## Li$_2$AlGaO$_4$ [C222$_1$]
DFT (PBE) results
heat of formation: -2.39 eV/atom

## B$_2$NP [R3m]
DFT-LDA results
unit-cell parameter a: 2.876 Å
length of lattice vector c: 14.34 Å

## SnGe [P6$_3$/mmc], (11$\bar{2}$0) surface plane, slab thickness = 8.2 Å
r2SCAN meta-GGA results
remark: doubtful: it includes the strain energy of another functional's geometry
surface energy γ: 0.55 J m⁻²

## MoSeTe [P$\bar{3}$m1], ultrathin sheet, layer number N = 1
DFT-LDA results
remark: doubtful
valence band maximum below the vacuum level: 5.04 eV

## FeNi2 [I4/mmm]
DFT (PBE) results
remark: without LO-TO splitting
top zone-centre optical mode: 280 1/cm

## Si$_2$AsP [Cm], ultrathin sheet, layer number N = 1
vdW-DF-cx results
remark: doubtful
valence band maximum below the vacuum level: 5.74 eV

## PbCdSSe [R3m], neutral Se-on-Pb antisite, 28-atom cell
HSE06 hybrid DFT results
calculated maximum gap around the Fermi energy: 1.680 eV
calculated highest occupied to lowest unoccupied eigenvalue gap: 1.680 eV

## AlBr$_3$ [C2/m], ultrathin sheet, 3 layers thick
PBE+D4 results
valence band maximum below the vacuum level: 6.90 eV

## TaNbC$_2$ [R$\bar{3}$m], (10$\bar{1}$0) surface plane, slab thickness = 3.6 Å
r2SCAN meta-GGA results
vacuum work function: 3.61 eV

## HfTaB4 [Immm]
DFT (PBE) results
remark: doubtful: it includes the strain energy of another functional's geometry
heat of formation: -0.83 eV/atom

## Si$_3$GeSn$_2$ [Imm2]
DFT (PBEsol) results
minimum optical phonon frequency ω$_{min}$ at the Γ point (imaginary modes negative): 56.38 1/cm

## WC-type WN
DFT (PBE) results
unit-cell parameter a: 2.863 Å
length of lattice vector c: 2.911 Å
measured: a = 2.893, c = 2.826 Å (simple hexagonal, 298 K)

## Ge$_2$SiN$_4$ [Pm], neutral nitrogen vacancy defect (site 8 of 8), 28 atoms per supercell
DFT (PBEsol) results
remark: doubtful
total spin magnetic moment of the cell: 0.279 μ_B
largest single-site spin moment (m$_{max}$): 0.019 μ_B

## Sb$_2$STe$_2$, silicon atom occupying an antimony lattice site (5-fold site) in a sheet, 1 out of 12
DFT (PBE) results
vacuum work function: 4.86 eV

## Bi$_2$Te$_3$, silicon atom occupying a bismuth lattice site in a sheet, Si doping level: 7.14%
DFT (PBEsol) results
total spin magnetic moment of the cell: 0.999 μ_B
largest single-site spin moment (m$_{max}$): 0.135 μ_B

## NaLi3Nb4O12 [R3]
SevenNet-l3i5 (machine-learned potential) results
heat of formation: -2.45 eV/atom

## AuCu3-type LuPd$_3$
DFT (PBEsol) results
unit-cell parameter a: 4.006 Å
mass density: 12.77 g/cm³
avg. NN distance r$_{NN}$: 2.833 Å
shortest nearest-neighbor distance: 2.833 Å
measured: a = 4.029 Å (diffraction)

## BiSb$_3$Te$_3$Se$_3$, ultrathin sheet
r2SCAN meta-GGA results
remark: doubtful: it includes the strain energy of another functional's geometry
heat of formation: -0.21 eV/atom

## MgSiO$_3$ [C2/m], (100) surface plane, slab thickness = 20.8 Å
HSE06@PBE results
calculated E$_g$ (direct): 4.971 eV
measured: bulk MgSiO3 (enstatite, Pbca): band gap = 8.8 eV (300 K, normal-incidence specular reflectance)

## LaNiSi [I4$_1$md], (110) surface plane, slab thickness = 5.8 Å
PET-OMat-S (machine-learned potential) results
surface energy γ: 1.07 J m⁻²

## Sn$_4$S$_7$Te [R3m]
DFT (PBEsol) results
unit-cell parameter a: 7.516 Å
length of lattice vector c: 17.90 Å

## α-MoCl$_3$
rev-vdW-DF2 results
calculated E$_g$: 0.30 eV

## 15R-SiC, arsenic atom occupying a carbon lattice site (site 2 of 5), 1 out of 20
DFT (PBEsol) results
substitutional energy: 3.86 eV

## SnPtS$_4$ [P2/m], ultrathin sheet, layer number N = 1
PBE+D3(BJ) results
reciprocal of the direction-averaged inverse hole effective mass: 0.476 m₀